Computed values

Crystal & Space group & Case & Method & Remark & Result & expt. \\
\hline
In4 S1 Se3 & P3m1 & Br incorporated on the S sublattice, 1-in-4 replacement & PBE+D3(BJ) & doubtful: the moment doesn't fit the electron count, so bands are partly filled on this k-mesh & total spin magnetic moment of the cell 0.556 μB; maximum atom-resolved spin moment 0.036 μB & - \\
InAlZnO4 & R3m & (11-20) surface, 6.6 Å film & DFT-r2SCAN & - & ionisation energy 6.45 eV & - \\
As1 Cu2 & P4/nmm & (100) face, 3.7 Å thin film & PET-OMat-S (machine-learned potential) & - & specific surface energy 0.74 J/m² & - \\
1T-NiTe₂ & P3̄m1 & neutral Te-on-Ni antisite defect, Ni-rich case, periodic cell with 27 atoms & DFT-PBE & - & E_f 2.40 eV & - \\
O4 Si1 Zn2 & I4̄2d & - & DFT-PBEsol & - & a-axis lattice constant 7.033 Å; unit-cell parameter c 6.437 Å; ρ_calc 4.648 g/cc; average nearest-neighbor distance 1.737 Å; shortest interatomic contact 1.648 Å & a = 7.007, c = 6.464 Å (diffraction structure refinement); O4 Si1 Zn2 (willemite, R-3): density 4 g/cm³ (specific gravity) \\
η2-AlCu & - & neutral Al-site vacancy (next to 6 Al and 6 Cu), Cu-rich case, periodic cell with 30 atoms & DFT-PBE & - & E_f 0.61 eV & - \\
In1 N3 Sc2 & I4/mmm & (110) face, 4.5 Å thin film & DFT (LDA) & doubtful: it includes the strain energy of another functional's geometry & specific surface energy 1.27 J/m² & - \\
MgGeAsP & I212121 & - & SevenNet-0 (machine-learned potential) & - & polycrystalline shear modulus in the Voigt-Reuss-Hill approximation 18.68 GPa; VRH Young's modulus 50.47 GPa; highest phonon frequency at q = 0 for the cell used in the calculation 339.5 cm^-1; ΔH_mix relative to MgGeP₂ (I4̄2d) and MgGeAs₂ (I4̄2d) -6.624 meV per atom; Voigt-Reuss-Hill Poisson ratio ν_VRH 0.351; polycrystalline longitudinal sound velocity 4.810 km/s & - \\
Hg3SSeBr2 & C2 & - & DFT-PBEsol & doubtful: it includes the strain energy of another functional's geometry & E_form -0.39 eV atom⁻¹ & - \\
Bi1 S1 Sb1 Se2 & R3m & - & PBE+D3(BJ) & - & ρ_calc 6.572 g/cc; average nearest-neighbor distance 2.811 Å; a-axis lattice constant 4.038 Å; unit-cell parameter c 27.95 Å; average bond length from S to its 3 closest atoms 2.696 Å; average bond length from Se to its 3 closest atoms 2.909 Å & - \\
Nb1 O2 & C2/m & (001) face, 18.9 Å thin film & DFT-PBEsol & - & average nearest-neighbor distance 1.924 Å; film thickness (nucleus to nucleus) 17.03 Å; shortest interatomic contact 1.774 Å & - \\
Ge1 S2 Sb2 Te2 & R3m & 2D form, 1L & DFT (LDA) & - & E_form -0.15 eV atom⁻¹ & - \\
hexagonal TaSi₂ & - & (0001) face, 11.0 Å thin film & vdW-DF-cx & - & work function Φ 4.36 eV & TaSi2 (P6422): work function 4.75 eV \\
Mg3 O4 Zn1 & R3̄m & (112̄0) face, 7.6 Å thin film & r2SCAN+D4 & - & calculated band gap 1.80 eV & - \\
Al1 As3 Ga2 & P3m1 & (112̄0) face, 6.1 Å thin film & DFT (LDA) & - & calculated smallest direct gap 0.609 eV & - \\
Ba1 Fe2 O6 Ti1 & R3 & - & DFT-PBE & - & maximum atom-resolved spin moment 3.700 μB & - \\